Calculated properties

Crystal; Space group; Case; measured; Method; Remark; Result
tetragonal CsBF₄ (cesium fluoroborate); P4₂/nmc; -; CsBF4 (barite type, Pnma): density 3.305 g/cm³; r²SCAN; -; "theoretical density 3.31 g/cm^3; energy above the convex hull of competing phases -230 meV/atom; cohesive energy per atom 4.95 eV/atom"
La2PtH3O2; C2/m; -; -; r²SCAN; -; theoretical Eg 0.28 eV
tetragonal LaOs₂Ge₂ (lanthanum osmium germanide); I4/mmm; -; -; r²SCAN+rVV10; -; volume 18.7 Å^3/atom
La4IrSbSe2; I4/mmm; -; -; GGA-PBE; -; formation enthalpy -1.42 eV/atom
cubic Na₂HgF₆ (sodium mercury fluoride); Fm3̄m; -; -; r²SCAN; -; formation enthalpy -1.78 eV/atom
ScPt2Be; P4/mmm; -; -; r²SCAN; -; total magnetic moment per atom 0.00 μB per atom
hexagonal NiCN₂ (nickel cyanamide); P6₃/mmc; -; -; r²SCAN; -; theoretical Eg 1.73 eV
monoclinic Na₃Ag₂CuC₆N₆; C2/m; -; -; HSE; -; theoretical direct band gap 3.69 eV
Ti3Fe2Co2Si; P-4m2; -; -; r²SCAN; the magnetic order is undecided; "site magnetic moment (max.) 1.04 Bohr magnetons; saturation magnetic polarisation Js 0.24 T; absolute DOS spin polarization at EF 90 %; energetic preference for ferromagnetism over the lowest-lying alternative ordering 3 meV per magnetic atom"
cubic Fe₂CoGa intermetallic; P4̄3m; -; Fe2CoGa (Fm-3m): volume 11.99 Å³/atom (diffraction); GGA-PBE; -; volume 11.8 Å^3/atom
PdBe2; Fm-3m; -; -; r²SCAN; -; volume 12.6 Å^3/atom
tetragonal La₂PdPtBi₂ intermetallic; I4̄2d; -; -; r²SCANh; -; formation enthalpy -1.23 eV/atom
orthorhombic La₂Ni₂In intermetallic; Pbam; -; -; r²SCAN; -; "theoretical density 7.41 g/cm^3; energy above the convex hull of competing phases -8 meV/atom; cohesive energy per atom 4.36 eV/atom; D(EF) 0.61 per eV per atom"
orthorhombic Tl₂WO₄ (thallium(I) tungstate); Fdd2; -; -; GGA-PBE; -; total magnetic moment per atom 0.00 μB per atom
monoclinic RbNa₂Mo₃As₃ (rubidium sodium molybdenum arsenide); P2₁/m; no spin; -; r²SCAN; -; "theoretical density 4.70 g/cm^3; cohesive energy per atom 3.52 eV/atom"
antifluorite dimagnesium germanide; Fm3̄m; -; -; r²SCAN; -; volume 21.5 Å^3/atom